β-CdTeO3: theory against experiment

Volume: experiment: 14.95 Å³/atom (293 K, diffraction) | calculated: rVV10 15.51 Å³/atom; AM05 14.99 Å³/atom; DFT-PBEsol 14.68 Å³/atom; DFT (LDA) 14.03 Å³/atom; SCAN 14.96 Å³/atom; r²SCANh 15.04 Å³/atom; r²SCAN+D3 14.8 Å³/atom; DFT (r2SCAN) 15.12 Å³/atom; hybrid DFT (HSE06) 15.35 Å³/atom; DFT-PBE 15.79 Å³/atom; PBE0 15.27 Å³/atom; HSEsol 14.55 Å³/atom; r²SCAN+rVV10 14.74 Å³/atom; revPBE 16.8 Å³/atom